DFT results

PET-OMAD-S+D3(BJ) (machine-learned potential) gives MgO a mean atomic volume of 9 A^3/atom. As measured, it has a volume of 9.34 Å³/atom (diffraction).
SevenNet-0+D3(BJ) (machine-learned potential) predicts that Ta2O5 in Cmmm has a mean atomic volume of 14 A^3/atom. Experiment gives Ta2O5 (Pmmm) a volume of 12.73 Å³/atom (diffraction).
PBEsol predicts that TiSiO4 in Cmmm has a mean atomic volume of 9 A^3/atom.
MEAM (force field) gives Fe2CoNi in Pmmm (remark: doubtful: it relaxed to a cell whose proportions differ from the given one's by over 8%) a mean atomic volume of 11 A^3/atom.